DFT results

Calculations on BiTaO4 [C2/c] with hybrid DFT (HSE06) yield a theoretical minimum direct energy gap of 4.40 eV. When BiTaO4 (P-1) is measured, the band gap is 2.77 eV (powder, UV-visible diffuse reflectance).
Calculations on LiZrCo4 [F-43m] with the learned potential PET-OMATPES, at its own relaxed structure and not DFT's yield a mean atomic volume of the MLFF-optimized structure of 13.01 A^3/atom, a formation energy ΔEf with structures relaxed and evaluated by a machine-learned interatomic potential of -0.092 eV per atom and a MLIP energy above competing phases (MLIP-relaxed structures) of 84 meV per atom.
Calculations on orthorhombic Ni₅ZnGaGe [Pmm2, #25] with DFT (r2SCAN) yield a ΔEf of -0.24 eV per atom.
With DFT (r2SCAN), we obtain for triclinic NaPbFe₂O₆ [P1, #1] a volume per atom of 11.6 A^3/atom.
Calculations on tetragonal Sr₂NiTaO₆ [I4/m, #87] with r²SCAN+U (remark: the magnetic order is undecided) yield a largest site-resolved magnetic moment of 1.09 μ_B, a magnetisation μ0M of 0.00 T, an unsigned degree of spin polarisation at EF of 0.0 % and an energy of the lowest non-ferromagnetic order relative to the ferromagnetic state of 0.0 meV per magnetic atom.
With hybrid DFT (HSE06), we obtain for rhombohedral RaMgAcTaO₆ [R-3m, #166] a theoretical minimum direct energy gap of 5.40 eV.
With a fit to the RPA's screening (on r²SCAN's bands), we obtain for triclinic Mg₅TeSe₃S [P1, #1] a range-separation parameter μ of 1.14 Å⁻¹.
Calculations on tetragonal Y₃Sn [I-4, #82] with DFT (r2SCAN) yield a D_calc of 5.19 g/cc, an E_compound − E_competing phases of 57 meV per atom, a cohesive energy (E_coh) of 4.43 eV per atom and a density of states at the Fermi level of 0.58 per eV per atom.
With DFT-PBE, we obtain for KNiTaS3 [Cmcm] a ΔEf of -1.00 eV per atom.
Calculations on Ca2Al2O5 [Ima2] with DD-r²SCANH yield a DD-r2SCANH minimum direct gap minus fundamental gap of 0.00 eV.
With r²SCAN+rVV10, we obtain for tetragonal Ba₂OTe [I4/mcm, #140] a volume per atom of 30.8 A^3/atom. As measured, Ba2OTe (P4/nmm) has a volume of 31.49 Å³/atom (200 K, diffraction).
With DFT-PBE, we obtain for La8Ir3Si3 [R3] a D_calc of 7.68 g/cc, an E_compound − E_competing phases of 83 meV per atom, a cohesive energy (E_coh) of 5.59 eV per atom and a density of states at the Fermi level of 0.88 per eV per atom.
With DFT (r2SCAN), we obtain for orthorhombic NiFeO₂(OH)₂ [Fdd2, #43] a net magnetization of 0.25 μ_B/atom.
Calculations on K3Au2 [Pnma] with DFT-PBE yield a D_calc of 4.28 g/cc, an E_compound − E_competing phases of 7 meV per atom, a cohesive energy (E_coh) of 1.98 eV per atom and a density of states at the Fermi level of 0.56 per eV per atom.
With DFT-PBE, we obtain for tetragonal LaIrPtSnGe [P4/nmm, #129] a D_calc of 11.31 g/cc, an E_compound − E_competing phases of 57 meV per atom, a cohesive energy (E_coh) of 5.58 eV per atom and a density of states at the Fermi level of 0.56 per eV per atom.
Calculations on triclinic AgBiP₂S₆ [P-1, #2] with r²SCAN+rVV10 yield a ΔEf of -0.35 eV per atom.
With DFT (r2SCAN), we obtain for CdFeO3 [R-3] a largest site-resolved magnetic moment of 3.25 μ_B, a magnetisation μ0M of 0.81 T, an unsigned degree of spin polarisation at EF of 100 % and an energy of the lowest non-ferromagnetic order relative to the ferromagnetic state of 2 meV per magnetic atom.
With DFT (r2SCAN), we obtain for NbPtAl [Pnma] a net magnetization of 0.00 μ_B/atom.
With PBEsol, harmonic, we obtain for rhombohedral ScCoH₆ [R-3m, #166] a PBEsol frequency of the lowest zone-center optical mode (imaginary given as negative) of -29 cm^-1, a highest Γ-point phonon frequency without LO-TO splitting (PBEsol) of 2008 cm^-1, a lowest phonon frequency at cell-doubling q-points (PBEsol, negative if imaginary) of -202 cm^-1, a PBEsol minimum phonon frequency ω_min (negative if imaginary, otherwise set to 0) of -202 cm^-1 and an upper edge of the PBEsol phonon spectrum of 2028 cm^-1.
Calculations on cubic Li₆NI₂Br [Fm-3m, #225] with DFT (r2SCAN) yield a net magnetization of 0.00 μ_B/atom.
Calculations on hexagonal ThGeO₄ [P6₂22, #180] with DFT (r2SCAN) yield a D_calc of 6.10 g/cc and a cohesive energy (E_coh) of 6.43 eV per atom. Measurements on ThGeO4 (scheelite (α), I41/a) find a density of 7.98 g/cm³ (directly measured density).
With hybrid DFT (HSE06), we obtain for trigonal CsKFe₄O₇ [P312, #149] a theoretical minimum direct energy gap of 3.37 eV and a D_calc of 5.02 g/cc.
With DFT (r2SCAN), we obtain for tetragonal Tl₃Mg₂F₇ [I4/mmm, #139] a ΔEf of -2.74 eV per atom.
Calculations on orthorhombic C₃S₂Cl₄ [Cmme, #67] with r²SCAN+D4 yield a D_calc of 2.08 g/cc and an E_compound − E_competing phases of 158 meV per atom.